Simulation summary

NiCo2O4 (Imma) by r2SCAN+U => V/N 9.4 A^3/atom
Ir-Zn-Bi compound IrZnBi (I4/mmm) by r²SCAN => V/N 18.9 A^3/atom
potassium sodium rhodium hydride (K2NaRhH6) (P-3m1) by r²SCAN => V/N 16.5 A^3/atom
C22H18F4I2N2S2 (P-1) by r2SCAN+rVV10 => V/N 11.4 A^3/atom
RbBeScTe3 (Cmcm) by r2SCAN+rVV10 => V/N 30.6 A^3/atom
Ag2GaSSe2 (Cc) by r²SCAN => V/N 24.1 A^3/atom
La-Cu-Zn compound LaCuZn (Pmma) by r²SCAN => V/N 21.6 A^3/atom
C13H23BN2 (P2_1) by r2SCAN+rVV10 => V/N 7.4 A^3/atom
lithium silver lead iodide (LiAgPbI4) (Imma) by r2SCAN+rVV10 => V/N 36.0 A^3/atom
C19H18O (C2) by r2SCAN+rVV10 => V/N 8.8 A^3/atom [experiment: volume = 9.56 Å³/atom (296 K, diffraction)]
Ca-Au-Bi compound Ca6AuBi5 (Cmmm) by r2SCAN+rVV10 => V/N 29.2 A^3/atom
HfP2Se6 (Fdd2) by r2SCAN+rVV10 => V/N 29.0 A^3/atom